DFT results

Task: estimate the DFT-r2SCAN result for Ba3SrCuO5 in Cmcm.
Answer: cell volume per atom 18.6 Å³ per atom

Q: What does DFT-PBE give for orthorhombic NiCo in Pnma?
A: The crystal density is 8.96 g/cm3, the ΔE vs. competing phases is 7 meV per atom, the cohesive energy is 4.90 eV per atom and the density of states at the Fermi level is 1.07 per eV per atom.

Task: estimate the HSE06+D3 result for orthorhombic Mo2S2ICl in Imm2.
Answer: calculated band gap 1.89 eV

Q: What does PBEsol+DMFT at 600 K give for monoclinic Al2Ni9O12 in C2/m (double counting: following, kelvin: 600)?
A: The magnetic-ion share of the DMFT DOS at the gap edge where that share is smaller (0 if gapless or if a wide band sets the gap) is 0.0 %.

Experimentally, FeS (hexagonal troilite, P-62c) has a band gap of 0.04 eV.
Q: What does PBEsol+DMFT at 600 K, paramagnetic give for tetragonal ferrous sulfide in P42/mnm (double counting: following, kelvin: 600)?
A: The paramagnetic bandgap E_g calculated with DMFT is 0.0 eV, the DMFT long-time local moment along one axis in the paramagnetic state, maximum over sites is 3.5 μB and the maximum instantaneous local moment along a single axis (DMFT) is 3.59 μB.

Measurements on Re3As7 (Im-3m) find a volume of 16.54 Å³/atom (diffraction).
Task: estimate the DFT-PBE result for cubic Re3As7 in Im-3m.
Answer: cell volume per atom 17.3 Å³ per atom

Experiment gives CdMoTeO6 (P-421m) a band gap of 3.59 eV (tetragonal).
Task: estimate the GW (G₀W₀@r²SCAN) result for CdMoTeO6 in P-421m (start: r²SCAN).
Answer: calculated band gap 4.97 eV

Q: What does DD-RSH-CAM with spin-orbit coupling give for Sr2ZnO2Br2 in I4/mmm?
A: The calculated band gap is 5.07 eV.

Task: estimate the r²SCAN+U result for CdCrF6 in R-3.
Answer: ΔH_f -2.60 eV per atom

When TlLuTe2 (α-NaFeO2 type, R-3m) is measured, the density is 7.73 g/cm³ (X-ray density).
Q: What does r²SCAN+rVV10 give for TlLuTe2 in R3m?
A: The crystal density is 7.88 g/cm3 and the cohesive energy is 4.10 eV per atom.

Q: What does DFT-PBE give for rhombohedral BiCsTe2 in R-3m?
A: The magnetic moment per atom is 0.00 μ_B/atom.

Q: What does DFT-r2SCAN give for rhombohedral titania in R-3m?
A: The magnetic moment per atom is 0.00 μ_B/atom.

Task: estimate the r²SCAN+rVV10 result for orthorhombic Na3KP6 in Fmm2.
Answer: cell volume per atom 23.1 Å³ per atom

Task: estimate the DFT-r2SCAN result for monoclinic K2Co(HPO3)2·2H2O in C2/m.
Answer: largest atom-resolved magnetic moment 2.59 μB, magnetic polarization J 0.00 T and FM stabilisation energy against the most favourable competing order -2 meV per magnetic atom

Q: What does DFT-r2SCAN give for hexagonal NiSc2LiSi2 in P-62m?
A: The ΔH_f is -0.71 eV per atom.

Task: estimate the DFT-r2SCAN result for tetragonal Be4BiNaN4 in I422.
Answer: cell volume per atom 10.8 Å³ per atom